First-principles data

SmBi2O4Br (P4/mmm) by hybrid DFT (HSE06) (remark: 4f levels left out) → calculated band gap 2.19 eV
cesium iodide (CsI3) (Pnma) by G0W0 with spin-orbit coupling → calculated band gap 3.40 eV; vs observed: band gap 1.79 eV (single crystal)
zinc manganese tin oxide (ZnMnSn2O6) (R3) by hybrid DFT (HSE06) → calculated band gap 2.19 eV
lanthanum molybdenum oxide (LaMoO4) (I41/a) by hybrid DFT (HSE06) → calculated band gap 1.74 eV